First-principles data

Formula	Space group	Case	Theory	Remark	Result	observed
Co2CuAl3	P4/mmm, #123	(101)-oriented surface, 10.8 Å thick film	HSE12s	-	calculated energy band gap 0.00 eV	-
WRuNi2	I-4m2, #119	(100)-oriented surface, 3.7 Å thick film	hybrid DFT (HSE06)	-	electronic density of states near the Fermi level (within about 0.2 eV) 0.830 states/eV per atom	-
InGa7Se6S2	P3m1	Cd substituting for In, 1 in 4	HSE06+D3(BJ)	-	calculated largest energy gap near the Fermi level 1.272 eV; calculated E_gap (HOMO-LUMO) 0.000 eV	-
palladium(II) selenite	-	neutral V_Se center in a sheet, 40 atoms per supercell	hybrid DFT (HSE06)	doubtful	ionization energy 6.44 eV	-
Au4Ag3CdIn	Cm, #8	-	optB88-vdW	doubtful: it includes the strain energy of another functional's geometry	ΔH_mix relative to Au4Ag3In2 (C2/m) and Au4Ag3Cd2 (C2/m) 4.719 meV/atom	-
nickel orthogermanate	Fd-3m, #227	Sc_Ni center, 1/8 substitution	hybrid DFT (HSE06)	doubtful: the moment doesn't fit the electron count, so bands are partly filled on this k-mesh	calculated largest energy gap near the Fermi level 3.498 eV; calculated E_gap (HOMO-LUMO) 0.000 eV; total magnetization of the cell 13.25 Bohr magnetons; maximum site-projected spin moment 1.726 Bohr magnetons	-
Ba2SrMgSi2	Pmc2_1, #26	-	MACE-MPA-0 (machine-learned potential)	-	B0 36 GPa	-
CaPd2Sn	P6_3/mmc, #194	Zn_Sn center, 1/8 substitution	DFT (r2SCAN)	-	substitution energy E_sub 0.51 eV	-
NiAgBi2	P-3m1, #164	(10-10)-oriented surface, 11.1 Å thick film	r²SCAN+rVV10	-	vacuum work function 4.20 eV	-
Co2PdNi	I-4m2, #119	(100)-oriented surface, 5.4 Å thick film	BLYP	doubtful: it includes the strain energy of another functional's geometry	surface energy σ 1.68 J m⁻²	-
Rh5AuIn4	P4/mmm, #123	Pd_Rh center (next to 8 In and 6 Rh), 1/20 substitution	DFT (PBEsol)	-	electronic density of states near the Fermi level (within about 0.4 eV) 0.565 states/eV per atom	-
CdSnF6	P4/mmm, #123	-	PET-MAD-S 1.6+D3(BJ) (machine-learned potential)	-	cell volume per atom 19.1 Å3/atom	CdSnF6 (R-3): volume = 15.06 Å³/atom (diffraction)
Mg2Sn2GeO8	C2/m, #12	(100)-oriented surface, 15.0 Å thick film	vdW-DF3-opt1	doubtful: it includes the strain energy of another functional's geometry	surface energy σ 0.97 J m⁻²	-
YRuSi	P4/nmm, #129	-	DFT (r2SCAN)	-	electronic density of states near the Fermi level (within about 0.2 eV) 0.590 states/eV per atom	-
corundum-type In2O3	R-3c	Ca substituting for In, 1 in 16	DFT (r2SCAN)	-	total magnetization of the cell 1 Bohr magnetons; maximum site-projected spin moment 0.086 Bohr magnetons	-
TiNb2Si6	C222, #21	-	hybrid DFT (HSE06)	doubtful: it includes the strain energy of another functional's geometry	E_form -0.62 eV per atom	-
Mg2YPd5	I4/mmm, #139	neutral N_i center, 32-atom simulation cell, with respect to the elemental phases	hybrid DFT (HSE06)	doubtful: it includes the strain energy of another functional's geometry	defect formation enthalpy ΔHf 1.34 eV	-
Fe2GeSi	P4/mmm, #123	-	DFT (PBEsol)	-	B0 229 GPa	-
MgLa2Ni4Ge3	P-4m2, #115	neutral Ni_La center, 30-atom simulation cell, with respect to the elemental phases	DFT (PBEsol)	-	defect formation enthalpy ΔHf 3.94 eV	-
Nb4CrN5	I4/m, #87	(001)-oriented surface, 4.3 Å thick film	hybrid DFT (HSE06)	-	vacuum work function 2.72 eV	-
Hf2PtSe4Te2	-	neutral V_Te center (next to 3 Hf) in a sheet, 27 atoms per supercell	DFT-LDA	doubtful	CBM depth below vacuum 4.94 eV	-
Cd3S2Te	P3m1	(11-20) surface, 4.3 Å film	hybrid DFT (HSE06)	-	ionization energy 6.31 eV	-
Ca2CuGa3Al4	C222	Ge substituting for Ga (5-fold site), 1 in 9	DFT (r2SCAN)	-	a 5.946 Å; unit-cell parameter b 5.938 Å; unit cell dimension c 10.91 Å; mean distance between the dopant and its 5 nearest neighbours 2.615 Å; relative change in volume per atom 0.153 %	-
Ga2Al3P4As	Imm2, #44	(010)-oriented surface, 7.8 Å thick film	hybrid DFT (HSE06)	-	ionization energy 5.99 eV	-